Simulation summary

crystal; space group; theory; remark; result; experiment
La5Co19; R-3m; r²SCAN; -; "La 5d contribution to N(E_F) in states per eV per La atom 0.42; La 4f contribution to N(E_F) in states per eV per La atom 0.11; Co 3d contribution to N(E_F) in states per eV per Co atom 1.00"; -
Fe2CrBr8; Cm; HSE06; -; "largest sphere-integrated Fe moment magnitude 3.88 μB; largest sphere-integrated Cr moment magnitude 2.94 μB; largest sphere-integrated Br moment magnitude 0.20 μB"; -
K2AlBr5 (potassium aluminum bromide); I4mm, tetragonal; r2SCAN+rVV10; -; effective mass of electrons 0.49 m_0; -
CaLaPt2Zn4 intermetallic; Amm2, orthorhombic; r²SCAN; -; "real dielectric function ε_1(633 nm) -4.9; imaginary part of the relative permittivity at 633 nm 18"; -
CoV2O6; C2/c; r2SCAN+U; -; "effective electron mass at 17° to the c direction 3.4 m_0; electron effective mass at 17° from the normal to the bc plane 8.0 m_0; electron effective mass along [010] 11 m_0"; -
Ti5Al11; P4mm; r²SCAN; metallic, and in good metals electrons carry most of the heat; "ratio of bulk modulus to shear modulus 1.29; P-wave velocity V_P 8.18 km/s; S-wave velocity V_S 5.05 km/s; v_m 5.57 km/s; θ_D 663 K; minimum lattice thermal conductivity 1.6 W m⁻¹ K⁻¹"; -
AgC2O2; P21/c, monoclinic; r2SCAN with spin–orbit coupling; -; "valence-band spin splitting 0.00 meV; spin-splitting parameter α of the valence band 0.00 eV Å; spin-orbit-induced spin splitting in the conduction band 0.00 meV; conduction-band spin-splitting constant α 0.00 eV Å"; -
SrPtH3 (strontium platinum hydride); C2/c, monoclinic; r2SCAN shifted to the HSE06 gap; -; "long-wavelength limit of the optical refractive index n_∞ 2.63; high-frequency dielectric constant 6.92; index of refraction n for 589 nm light 3.01; long-wavelength Δn 0.182; Δn(589 nm) 0.268; lowest photon energy with direct absorption coefficient α_dir ≥ 1 μm⁻¹ 2.45 eV"; -
RbCe2Cl6 (rubidium cerium chloride); C2/c, monoclinic; r2SCAN+U; -; "effective hole mass along a direction tilted 2° from the c axis 16 m_0; m_h* along b 28 m_0"; -
NaCrPuO6 (sodium chromium plutonium oxide); P21/c, monoclinic; r²SCAN; -; "effective electron mass at 3° to the a direction 14 m_0; electron effective mass along [010] 20 m_0; m_e* (3° from c*) 29 m_0"; -
CaAg3; P63/mmc; r²SCAN; -; "Ca 3d contribution to N(E_F) in states per eV per Ca atom 0.42; Ag 4d contribution to N(E_F) in states per eV per Ag atom 0.034"; -
PbMg3Cl8; R-3m; r2SCAN+rVV10 shifted to the HSE06 gap; -; "lowest photon energy with direct absorption coefficient α_dir ≥ 1 μm⁻¹ 5.32 eV; calculated energy difference ΔE (absorption onset minus band gap) 0.51 eV; lowest photon energy with direct absorption coefficient α_dir ≥ 10 μm⁻¹ 5.42 eV; direct-transition absorption coefficient α(589 nm) 0.00 per μm; ideal PCE at 0.5 μm absorber thickness (direct transitions only) 0.0 %"; -
RhCu5 intermetallic; R32, rhombohedral; r²SCAN; -; incompressibility 178 GPa; -
Ba3BiO6 (barium bismuth oxide); R-3, rhombohedral; r²SCAN; -; "Curie transition temperature 85 K; magnetic transition temperature from mean-field theory (MFT) 113 K; Curie-Weiss temperature θ_CW 113 K; width of the magnon spectrum 518 meV"; -
TlCeCoS3 (thallium cerium cobalt sulfide); P21/m, monoclinic; r2SCAN+rVV10; -; "nearest-neighbour bond length d(Co–S) 2.28 Å; nearest-neighbour bond length d(Ce–S) 2.74 Å; nearest-neighbour bond length d(Tl–S) 3.15 Å"; -
ordered Ba0.5Sr0.5MoO3; I4/mmm, tetragonal; r2SCAN+U; -; atomic volume 13.2 Å^3/atom; -
Ce2InBr8 (cerium indium bromide); C2/m, monoclinic; r2SCAN+U; -; "m_h* along b 1.3 m_0; hole effective mass at 5° from the c* axis 3.0 m_0; m_h* (5° from a) 7.5 m_0"; -
La3PdPt2; R-3c; r²SCAN; -; "CIELAB lightness L* 71; colour parameter a* 6; yellowness (b*) 10; CIELAB chroma 11"; -
CuNi9O10 (copper nickel oxide); P-1, triclinic; r2SCAN+U; -; "valence band edge splitting ΔE_v between spin channels 0.80 eV; conduction band edge splitting ΔE_c between spin channels 1.75 eV"; -
C14H12N2O8; P-1, triclinic; r2SCAN+rVV10; -; atomic volume 8.8 Å^3/atom; volume 9.26 Å³/atom (180 K, diffraction)
Cs3Cd2Br7 (cesium cadmium bromide); I4/mmm, tetragonal; r2SCAN+rVV10; -; atomic volume 35.8 Å^3/atom; -
FrBa2Nb3O10 (francium barium niobium oxide); P4/mmm, tetragonal; r²SCAN; -; effective mass of electrons 0.46 m_0; -
AgAu6Sn2 intermetallic; C2/m, monoclinic; r²SCAN; -; "Ag 4d contribution to N(E_F) in states per eV per Ag atom 0.058; Au 5d contribution to N(E_F) in states per eV per Au atom 0.088; Sn 5s contribution to N(E_F) in states per eV per Sn atom 0.10; Sn 5p contribution to N(E_F) in states per eV per Sn atom 0.50"; -
silicon(IV) oxide; P212121, orthorhombic; r²SCAN; -; "average Bader charge of Si 3.37 e; average Bader charge of O -1.69 e"; -